| compound | symmetry | experimental value | method | heat of formation [eV atom⁻¹] |
|---|---|---|---|---|
| calcium iridium aluminum silicide Ca₄IrAlSi₂ | No. 140 | - | r²SCAN | -0.47 |
| Mg₂BiSe₃F | No. 2 | - | r²SCAN+rVV10 | -1.55 |
| LiNiO2 | Cc | LiNiO2 (R-3m): formation enthalpy -593.2 kJ/mol (powder, 298 K, high-temperature oxide melt drop solution calorimetry) | r²SCAN+U | -1.48 |
| Ge2N | Pm | - | r²SCAN | 0.00 |
| barium yttrium nitride Ba₃YN₃ | No. 8 | - | r²SCAN | -0.94 |
| scandium aluminum phosphide ScAlP | No. 129 | - | r²SCAN+rVV10 | -0.91 |
| calcium manganese bismuth nitride Ca₃₈Mn₇Bi₁₅N₁₅ | No. 12 | - | r²SCAN+rVV10 | -1.11 |
| CuMgCrTe3 | P21/m | - | r²SCAN+rVV10 | -0.52 |